Simulation summary

## AgTlS (space group Pnma)
r2SCANh results
theoretical direct band gap: 1.142 eV

## orthorhombic perovskite InYO₃, +1.6% biaxial strain in the (010) plane
HSE06 results
theoretical direct band gap: 4.178 eV

## rhombohedral MoBr₆ (space group R-3)
sX-LDA results
theoretical direct band gap: 0.500 eV

## tetragonal Hf₂Ba₃O₇ (space group I4/mmm)
MGGAC results
theoretical direct band gap: 4.442 eV

## orthorhombic MoYN₃ (space group Ama2), +0.75% biaxial strain in the (010) plane
HSE06 results
theoretical direct band gap: 2.255 eV

## tetragonal B₂NP (space group I-42d)
LDA results
theoretical direct band gap: 2.291 eV

## rhombohedral BiLu₂SbO₆ (space group R3), +0.5% biaxial strain in the (0001) plane
r²SCAN results
remark: doubtful
theoretical direct band gap: 3.832 eV

## rhombohedral NaSbSSe (space group R3m)
LMBJ results
theoretical direct band gap: 1.663 eV

## trigonal Ca₂BaS₃ (space group P-3m1)
HSE06 results
theoretical direct band gap: 3.664 eV
hole conductivity effective mass (directional harmonic mean): 0.559 m_e

## trigonal Al₃InAs₃Sb (space group P3m1)
LAK results
theoretical direct band gap: 0.924 eV

## wurtzite BeO (space group P6₃mc), +1% uniaxial strain along [11-20]
DD-r2SCANH results
theoretical direct band gap: 11.42 eV
observed: unstrained BeO (wurtzite, P63mc): band gap 10.6 eV

## rhombohedral Zn₃CaSe₄ (space group R3m)
M11-L results
theoretical direct band gap: 1.884 eV

## hexagonal LuNaO₂ (space group P6₃/mmc)
HSE06 results
theoretical direct band gap: 5.310 eV

## rhombohedral YCsS₂ (space group R-3m)
SCAN results
theoretical direct band gap: 3.090 eV

## orthorhombic SnMgPAs (space group I2₁2₁2₁)
M06-HF results
theoretical direct band gap: 5.521 eV

## marcasite-type OsP2 (space group Pnnm)
M06 results
theoretical direct band gap: 2.591 eV

## cubic SnSr₂ (space group Fm-3m)
HSE06 results
theoretical direct band gap: 0.916 eV

## Sc3AlN4 (space group Pm-3m), -1.5% uniaxial strain along [001]
vdW-DF-C09 results
theoretical direct band gap: 0.247 eV

## cubic In₃AlN₄ (space group P-43m), on the lattice of ScIn3N4
r²SCAN results
theoretical direct band gap: 0.537 eV

## tetragonal HfSr₂S₄ (space group I4/mmm)
optPBE-vdW results
theoretical direct band gap: 0.963 eV

## chalcopyrite ZnGeN₂, -1% biaxial strain in the (001) plane
N12 results
theoretical direct band gap: 2.100 eV
observed: unstrained ZnGeN2 (Pna21): band gap 3.2 eV (powder, diffuse reflectance at room temperature)

## rhombohedral Cd₅BeTe₆ (space group R3)
r2SCAN0 results
theoretical direct band gap: 2.772 eV

## rhombohedral KNaH₂ (space group R3m)
DD-RSH-CAM results
theoretical direct band gap: 5.978 eV

## trigonal Mo₂AlKO₈ (space group P-3m1)
HSE06 results
theoretical direct band gap: 5.598 eV